Computed values

## chalcopyrite GaAs0.5P0.5
r²SCAN results
formation energy: -0.49 eV atom⁻¹

## iron monoboride (FeB) in P-6m2, no. 187
r²SCAN results
formation energy: 0.06 eV atom⁻¹
observed: FeB (Pnma): formation enthalpy = -17 kcal/mol (298 K)

## 4Hb-tantalum diselenide
r²SCAN results
formation energy: -0.93 eV atom⁻¹

## Ta2TcOs in Fm-3m
r²SCAN results
formation energy: -0.48 eV atom⁻¹

## Cl3GeLi in R-3, no. 148
r²SCAN results
formation energy: -1.32 eV atom⁻¹

## AgC2ISc4 in P2/m, no. 10
r²SCAN+rVV10 results
formation energy: -0.66 eV atom⁻¹

## Ba3ClGaS4 in I4/mcm, no. 140
r²SCAN+rVV10 results
formation energy: -2.20 eV atom⁻¹

## Ca2F2O in P-3m1, no. 164
r²SCAN results
formation energy: -3.77 eV atom⁻¹

## lithium monoboride (LiB) in P63/mmc, no. 194
r²SCAN results
formation energy: -0.22 eV atom⁻¹

## BeNF7 in Cmc21
optB86b-vdW results
formation energy: -1.37 eV atom⁻¹

## CaPbF4 (calcium lead fluoride) in Fd-3m, no. 227
HSE06 results
formation energy: -3.21 eV atom⁻¹

## C2Nb3S2 in P-3m1, no. 164
r²SCAN results
formation energy: -0.87 eV atom⁻¹

## CrP4 in C2/c
GGA-PBEsol results
formation energy: -0.38 eV atom⁻¹

## BrCdCl in R3m, no. 160
r²SCAN+D4 results
formation energy: -1.23 eV atom⁻¹

## CaSO4 in I41/amd
r²SCAN results
formation energy: -2.38 eV atom⁻¹
observed: CaSO4 (Cmcm): formation enthalpy = -1434.1 kJ/mol (298 K, insoluble form)

## NaLi2PdH3 (sodium lithium palladium hydride) in P4/mmm, no. 123
r²SCAN results
formation energy: -0.39 eV atom⁻¹

## Ti2TaAgCd in I4mm
r²SCAN results
formation energy: -0.03 eV atom⁻¹

## Hf2SnN3 (hafnium tin nitride) in R-3m, no. 166
r²SCAN+rVV10 results
formation energy: -1.45 eV atom⁻¹

## A15 Nb3Pb
r²SCAN results
formation energy: 0.04 eV atom⁻¹
observed: formation enthalpy = -41.6 kJ/mol (high-temperature direct synthesis calorimetry)

## ordered Ga0.5Al0.5Cl2 in I41/a, no. 88
r²SCAN+D4 results
formation energy: -1.50 eV atom⁻¹

## N2Se3Tb4 in C2/m, no. 12
r²SCAN+rVV10 results
formation energy: -2.15 eV atom⁻¹

## SrCuGe3 (strontium copper germanide) in I4mm, no. 107
r²SCAN results
formation energy: -0.34 eV atom⁻¹

## Sc3Ga5O12 (scandium gallium oxide) in P21, no. 4
r²SCAN results
formation energy: -2.73 eV atom⁻¹

## BiCl2InS2 in P21/m, no. 11
optB86b-vdW results
formation energy: -0.84 eV atom⁻¹